Simulation summary

L10 PdHg was studied in DFT (PBE), where its volume equals 18.1 Å³/atom. When it is measured, the volume is 16.95 Å³/atom (diffraction).